IrRhNiAg [Cmm2, No. 35]; DFT-PBEsol; density of states within about 0.2 eV of the Fermi level: 1.485 states/eV per atom; mean Fermi velocity: 2.815 10⁵ m/s; spin polarisation near the Fermi level: -17.07 %; largest spin moment on one atom: 0.584 μB
Ni₃Sb₂ [Ibam, No. 72], +1% biaxial strain in the (001) plane; DFT-r2SCAN; volume: 15.9 Å³ per atom
C₆H₅I₂N [P2₁2₁2₁, No. 19], +2% biaxial strain in the (010) plane; AK13; calculated smallest direct gap: 3.333 eV
GeAs₂Te₄ [R3̄m, No. 166], +2% uniaxial strain along [11-20], other dimensions held; r²SCAN+rVV10; energy relative to the unstrained cell: 3.195 meV/atom; uniaxial stress, positive in tension: 1.845 GPa
Al₃GaP₄S₁₂Se₄ [P1, No. 1]; DFT-HSE06; calculated smallest direct gap: 3.249 eV; median energy of the optical transitions: 7.184 eV
Hf5Zn2Al [I4/mmm]; DFT-HSE06; density of states within about 0.2 eV of the Fermi level: 0.691 states/eV per atom; shear modulus (Hill average): 51.44 GPa; Young's modulus (Hill average): 132.9 GPa; elastic constant C11: 165.4 GPa; elastic constant C12: 76.97 GPa; elastic constant C13: 85.70 GPa
WPtNi₂Al₄ [R3m, No. 160], +1.5% uniaxial strain along [11-20]; DFT-r2SCAN; density of states within about 0.2 eV of the Fermi level: 0.524 states/eV per atom; energy relative to the unstrained cell: 1.507 meV/atom; uniaxial stress, positive in tension: 2.445 GPa
GeSnSTe [P4/mmm, No. 123]; SCAN; formation energy: -0.05 eV per atom
Ni₃Au₃Sn₂ [Pm, No. 6], -0.8% biaxial strain in the (001) plane; DFT-r2SCAN; lattice constant a: 5.483 Å; lattice constant b: 4.184 Å; lattice constant c: 5.629 Å; density: 13.28 g/cm³; mean distance to the nearest neighbour: 2.613 Å; shortest distance from Sn to its first shell of neighbours: 2.554 Å
SrAu2Zn2 [P4/nmm], on the lattice of SrAu2Al2; MACE-MPA-0 (machine-learned potential); elastic constant C44: 19.15 GPa; Poisson's ratio (Hill average): 0.399; longitudinal speed of sound in a polycrystal: 2.873 km/s; transverse speed of sound in a polycrystal: 1.176 km/s; elastic Debye temperature: 141.9 K
CuCdAlS3 [Cm]; revTPSS; mean electron effective mass: 0.18 electron masses
SnS₂, nanosheet; DFT-r2SCAN; calculated smallest direct gap: 2.219 eV
Sn2BO3Br [P321]; MACE-MPA-0 (machine-learned potential); volume: 19.6 Å³ per atom
In₃Ga₄BP₈ [P3m1, No. 156]; PET-OMAD-S (machine-learned potential); volume: 20.9 Å³ per atom
Ti₃Nb₃Ge₄ [Amm2, No. 38]; LAK (remark: doubtful: it includes the strain energy of another functional's geometry); formation energy: -0.58 eV per atom
TiNb5Si3 [R3]; DFT-HSE06; density of states within about 0.2 eV of the Fermi level: 0.365 states/eV per atom
MoWCu2Rh2 [Imm2]; r²SCAN+SOC; density of states within about 0.2 eV of the Fermi level: 0.968 states/eV per atom
CdGa4P4Se [R3m]; DFT-r2SCAN; volume: 21.6 Å³ per atom
InBr [Cmcm], -4.5% biaxial strain in the (010) plane; DFT (LDA); calculated band gap: 0.33 eV [measured: unstrained InBr (Cmcm): band gap 2.13 eV (single crystal, 2 K, wavelength-modulated absorption)]
CaSe₂ [Pna2₁, No. 33]; DFT-r2SCAN; calculated smallest direct gap: 1.685 eV
TcCuF6 [R-3], -0.75% biaxial strain in the (0001) plane; DFT-PBEsol; calculated band gap: 0.00 eV
MnFe5Pd2 [Pmmm], -1% biaxial strain in the (001) plane; DFT-PBEsol; density of states within about 0.2 eV of the Fermi level: 0.841 states/eV per atom; spin polarisation near the Fermi level: -42.52 %; largest spin moment on one atom: 3.329 μB; energy relative to the unstrained cell: 0.927 meV/atom; mean in-plane stress, positive in tension: -0.994 GPa
Hg₃Zn₄Te₇ [R3m, No. 160], R3m order with 29% unlike pairs; DFT (LDA) (remark: doubtful: it includes the strain energy of another functional's geometry); energy relative to the R3m order with 43% unlike pairs: 0.638 meV/atom
Ni₃PtPd₃Al [C2/c, No. 15]; DFT-r2SCAN (remark: doubtful); formation energy: -0.26 eV per atom
YZn₂Tl [Cmcm, No. 63]; TM; calculated band gap: 0.00 eV
Fe7Pd9 [I4/mmm]; DFT-PBEsol (remark: not the ground state; without LO-TO splitting); highest zone-center phonon frequency: 242 cm⁻¹
CsIrF6 [R-3m]; SCAN; spin polarisation near the Fermi level: -100 %; largest spin moment on one atom: 1.281 μB
CoIrF₆ [R3̄, No. 148]; DFT-PBEsol; net magnetic moment: 0.50 μB per atom
C₁₆H₂₄B₂P₂ [P1̄, No. 2], at 0.5 GPa; HSE06+D3(BJ); mean electron effective mass: 2.06 electron masses
Nb5Se2 [I4/mmm]; GFN1-xTB (tight binding) (remark: doubtful: it relaxed to a cell whose proportions differ from the given one's by over 8%); density of states within about 0.2 eV of the Fermi level: 1.374 states/eV per atom; shear modulus (Hill average): 44.28 GPa; Young's modulus (Hill average): 112.6 GPa; elastic constant C11: 132.6 GPa; elastic constant C12: 59.30 GPa; elastic constant C13: 57.13 GPa
YCrFeCoC [Pmmm, No. 47], -4.5% biaxial strain in the (001) plane, other dimensions held; DFT-r2SCAN; density of states within about 0.2 eV of the Fermi level: 0.773 states/eV per atom; spin polarisation near the Fermi level: -38.58 %; largest spin moment on one atom: 2.135 μB
Sr₃ZnS₄ [P4/mmm, No. 123]; DFT-PBEsol; volume: 24.4 Å³ per atom